L21 Fe2MnSi (+1% uniaxial strain along [111]) was studied in DFT (LDA), where its magnetic moment equals 0.8 μB/atom. As measured, unstrained Fe2MnSi (L21, Fm-3m) has a saturation moment per atom of 0.44 μB (spontaneous magnetisation at 4.2 or 5 K).

tetragonal titanium niobium oxide TiNbO4 (space group I-4m2) was studied in PW91, where its magnetic moment equals 0.1 μB/atom.

hexagonal Mn2SeTe (space group P-6m2) (-3.6% uniaxial strain along [0001], other dimensions held) was studied in AM05, where its magnetic moment equals 0.0 μB/atom.

Within vdW-DF, MnAu (space group Pm-3m) (-0.5% uniaxial strain along [001]) is found to have a magnetic moment of 0.0 μB/atom.

orthorhombic Na3FeO4 (sodium ferrate(V)) (space group Pmn21) (+1.6% biaxial strain in the (001) plane, other dimensions held) was studied in DFT (LDA), where its magnetic moment equals 0.4 μB/atom.

Within DFT (r2SCAN), trigonal Mn-Co-Pt compound MnCoPt (space group P3m1) is found to have a magnetic moment of 2.1 μB/atom.

tetragonal Fe-Co-Pd compound Fe2CoPd (space group P4/mmm) was studied in DFT (r2SCAN), where its magnetic moment equals 2.0 μB/atom.

orthorhombic Ni-Fe compound NiFe (space group Pmmn) (+2% biaxial strain in the (001) plane) was studied in DFT (r2SCAN), where its magnetic moment equals 1.7 μB/atom. Experimentally, unstrained Fe0.5Ni0.5 (alloy, Fm-3m) has a saturation moment per atom of 1.65 μB (magnetisation).

cubic Ru-Fe-V compound Ru2FeV (space group Fm-3m) (on the lattice of Ru2FeSn) was studied in DFT-PBEsol, where its magnetic moment equals 1.1 μB/atom.

NdIr3B2 (space group P6/mmm) (-2.4% uniaxial strain along [11-20]) was studied in DFT (LDA), where its magnetic moment equals 0.5 μB/atom.

R-phase bismuth ferrite (+2% uniaxial strain along [0001]) was studied in SCAN, where its magnetic moment equals 0.0 μB/atom. Measurements on BiFeO3 (perovskite) find a saturation moment per atom of 0.01 μB (in a saturating field, 5 K, weak ferromagnetism of canted antiferromagnet, epitaxial film, SQUID magnetometry).

Within DFT-PBE, monoclinic Pt-Fe compound PtFe5 (space group C2/m) (on the lattice of PtNi5) is found to have a magnetic moment of 2.1 μB/atom.

Within DFT-PBEsol, Cr3CuN (space group P-4m2) (on the lattice of Cr3AgN) is found to have a magnetic moment of 0.0 μB/atom.

Within DFT-PBE, tetragonal Fe-Ru-Zn-Pb compound FeRu3Zn2Pb2 (space group I4mm) is found to have a magnetic moment of 0.4 μB/atom.

cubic GdS (gadolinium monosulfide) (space group Fm-3m) (+3% biaxial strain in the (11-20) plane) was studied in DFT-PBEsol, where its magnetic moment equals 0.0 μB/atom.

monoclinic VLiSSe (space group Cm) was studied in TPSS, where its magnetic moment equals 0.0 μB/atom.

Within HSE03, monoclinic GdTaO4 (gadolinium tantalate) (space group P2/c) is found to have a magnetic moment of 1.2 μB/atom. As measured, GdTaO4 (C2/c) has a saturation moment per atom of 1.147 μB (powder, saturating magnetisation at 2 K and 9 T).

Within DFT-PBE, GdScO3 (space group Pnma) is found to have a magnetic moment of 1.4 μB/atom.

tetragonal lead cobalt zinc sulfide Pb2CoZnS4 (space group P4/mmm) was studied in DFT (r2SCAN), where its magnetic moment equals 0.3 μB/atom.

tetragonal sodium gadolinium oxide NaGdO2 (space group I41/amd) (+1% biaxial strain in the (001) plane) was studied in LDA+U, where its magnetic moment equals 1.8 μB/atom.

Within DFT (r2SCAN), rhombohedral bismuth ruthenium iron oxide Bi2RuFeO6 (space group R3) is found to have a magnetic moment of 0.6 μB/atom.

Within DFT-PBEsol, tetragonal W-Co-Al compound W2CoAl5 (space group P4/mmm) (+1.5% uniaxial strain along [100]) is found to have a magnetic moment of 0.2 μB/atom.

Within DFT-PBEsol, cubic tin vanadium germanide SnV3Ge4 (space group P-43m) is found to have a magnetic moment of 0.3 μB/atom.

CdCl2-type NiCl2 (space group R-3m) (+1% biaxial strain in the (0001) plane) was studied in DFT (r2SCAN), where its magnetic moment equals 0.7 μB/atom.